We ran r2SCAN+D3(BJ) on Te2As2S [P-1] and found that its lattice constant a is 5.871 Å, its lattice constant b is 6.886 Å, its lattice constant c is 7.951 Å, its density is 5.145 g/cm³, its mean distance to the nearest neighbour is 2.441 Å and its mean spacing of the layers is 7.390 Å.
When an ultrathin sheet of Hf2SnS6 is calculated with HSE, the lattice constant a is 6.337 Å and the height between the outermost atoms is 2.889 Å.
When Au4In2SnSb [I4/mmm] is calculated with r²SCAN, the lattice constant a is 5.658 Å, the lattice constant c is 11.50 Å, the density is 11.35 g/cm³, the mean distance to the nearest neighbour is 2.829 Å and the shortest distance between two atoms is 2.829 Å.
We ran r2SCAN+D3(BJ) on P substituting for Te (site 1 of 2) in Hf2Se3Te [P3m1] (1 in 8) and found that its lattice constant a is 3.785 Å, its lattice constant c is 25.42 Å, its mean distance from the doped site to its 3 nearest neighbours is 2.530 Å and its change in volume per atom is -1.058 %.
We ran r²SCAN on the Si(C) defect in Ta3CN2 [P-6m2] (sublattice concentration 1/8) and found that its lattice constant a is 2.989 Å, its lattice constant c is 17.41 Å, its mean distance from the doped site to its 6 nearest neighbours is 2.386 Å and its change in volume per atom is 2.078 %.
When the Rh(Zn) defect in ilmenite-type zinc metagermanate [R-3] (sublattice concentration 1/8) is calculated with r²SCAN, the lattice constant a is 4.973 Å, the lattice constant c is 13.96 Å, the mean distance from the doped site to its 3 nearest neighbours is 2.134 Å and the change in volume per atom is 1.022 %.
We ran HSE on the As(Sb) defect in ordered In0.5Al0.5P0.5Sb0.5 [P2221] (6.25% As doping) and found that its lattice constant a is 6.002 Å, its lattice constant b is 6.005 Å, its lattice constant c is 5.987 Å, its mean distance from the doped site to its 4 nearest neighbours is 2.557 Å and its change in volume per atom is -0.739 %.
When lithia [Pnma] is calculated with r²SCAN, the lattice constant a is 5.054 Å, the lattice constant b is 3.085 Å and the lattice constant c is 5.820 Å.
We ran r²SCAN on the Nb(Sn) defect in ZrSnS3Se [Imm2] (sublattice concentration 1/4) and found that its lattice constant a is 7.441 Å, its lattice constant b is 7.510 Å, its lattice constant c is 10.53 Å, its mean distance from the doped site to its 6 nearest neighbours is 2.497 Å and its change in volume per atom is -0.901 %.
We ran r²SCAN on Pt4GaSn [P4/mmm] and found that its lattice constant a is 3.969 Å, its lattice constant c is 6.828 Å, its density is 14.96 g/cm³, its mean distance to the nearest neighbour is 2.564 Å and its shortest distance between two atoms is 2.536 Å.
When antiferroelectric sodium cyanide is calculated with HSE, the lattice constant a is 3.638 Å, the lattice constant b is 5.502 Å, the lattice constant c is 4.855 Å, the density is 1.675 g/cm³, the mean distance to the nearest neighbour is 1.606 Å and the shortest distance between two atoms is 1.164 Å. When NaCN (Pmmn) is measured, a = 3.622, b = 5.447, c = 4.829 Å (5 K, powder diffraction, on the paper's own axes). When NaCN (Fm-3m) is measured, the density is 1.596 g/cm³.
When Zn substituting for Fe (site 2 of 2) in Fe4Ir7Ni [P-3m1] (6.25% Zn) is calculated with GGA-PBEsol, the lattice constant a is 2.662 Å, the lattice constant c is 25.35 Å, the mean distance from the doped site to its 12 nearest neighbours is 2.644 Å and the change in volume per atom is 0.430 %.